Computed values

In the lab, CaIrO3 (Cmcm) shows a bulk modulus of 180.2 GPa (powder, in situ x-ray diffraction under pressure). Within r2SCAN, CaIrO3 in Cmcm is found to have an incompressibility of 180 GPa.
a KLi2P(010) slab in Pmmn was studied in r2SCAN, where its E_surf equals 0.5 J m⁻².
Within r2SCAN+rVV10, Al2SbAs in P-4m2 is found to have a crystallographic density Dx of 4.03 g cm⁻³, an energy relative to competing phases of 37 meV atom⁻¹ and an E_coh of 3.72 eV/atom.
Within r2SCAN, Pd5In2 in Ibam is found to have a photon-energy span of the hyperbolic band of 0.00 eV, a CIELAB chroma C*ab of 5, a lightness index L* of 81, an a* of 1, a b* (yellowness/blueness) of 5 and a minimum plasma energy over polarizations of 5.08 eV.